DFT results

1. ordered ZnTe₀.₅S₀.₂₅Se₀.₂₅ [P1]: Stillinger-Weber (force field) shear modulus (VRH average) 32.78 GPa, isotropic Young's modulus in the Voigt–Reuss–Hill (VRH) scheme 86.76 GPa, maximum zone-centre phonon frequency ω_max of the modelled cell 415.3 cm^-1, ΔE vs. Amm2 order -1.570 meV/atom, isotropic Poisson ratio (VRH) 0.323, polycrystalline P-wave velocity 4.902 km s⁻¹
2. CoAu6Si [P4/mmm]: PBE net magnetization 0.00 μB per atom
3. CrMnB8 [C2/m], -1.2% uniaxial strain along [100]: PBE net magnetization 0.06 μB per atom
4. Ta₂Li₁₆N₈O [R3̄], (0001) plane strained biaxially by +1.5%, remaining dimensions unchanged: MACE-MPA-0 (machine-learned potential) elastic strain energy 2.761 meV/atom, mean biaxial stress (tension positive) 2.845 GPa
5. Ga₂NP [R3m], lattice parameters set to Al₂NP values: PBEsol mean nearest-neighbor separation 2.043 angstrom, mean first-shell distance ⟨R⟩ for the Ga site 2.032 angstrom
6. ordered Ta₀.₅Nb₀.₅P [Imm2], Imm2 chemical order, 17% hetero-pairs: r²SCAN formation energy from the elements -1.06 eV/atom
7. tetragonal tungsten silicide [I4/mmm]: PBEsol lowest zone-centre optic mode frequency (negative when imaginary) 262.3 cm^-1
8. In3Ga2AlP6 [Cm], on the lattice of In3Ga2AlAs6: PBE mean nearest-neighbor separation 2.526 angstrom, average distance from the P site to its 4 nearest neighbors 2.584 angstrom
9. TaZrS4 [P-6m2], on the lattice of TaMoS4: PBE+D3(BJ) mean nearest-neighbor separation 2.472 angstrom, average distance from the Zr site to its 6 nearest neighbors 2.494 angstrom
10. Al₂Rh₄NbTi [Pmm2]: PW91 density of electronic states g(E) within roughly 0.2 eV on either side of the Fermi level 0.718 states/eV per atom
11. CuInSnO4 [Pmc21], at 10 GPa: TPSS density of electronic states g(E) within roughly 0.4 eV on either side of the Fermi level 0.178 states/eV per atom
12. cubic SrTiO3 [Pm-3m], at 4 GPa: LDA electron band mass 0.51 m_e [experimental value: SrTiO3 (Pm-3m): electron mass 1.5 mₑ (a cyclotron mass, at a low temperature, by quantum oscillations, on electron-doped single crystals)]
13. cubic caesium tin iodide, (111) plane strained biaxially by -1.6%: PBEsol (remark: doubtful: the gap is so narrow that the bands may be crossed or inverted) calculated VBM–CBM gap 0.05 eV
14. NbW₃O₈ [P2/m]: r²SCAN formation energy from the elements -2.18 eV/atom
15. CdHgAsI [R3m], +0.75% biaxial strain in the (11-20) plane: PBE volume per atom 35.6 Å^3/atom
16. Sb4Se3Te3, sheet, +3% biaxial strain in its plane: PET-MAD-S 1.6 (machine-learned potential) elastic strain energy 11.82 meV/atom, mean in-plane 2D stress (positive = tensile) 2.024 N/m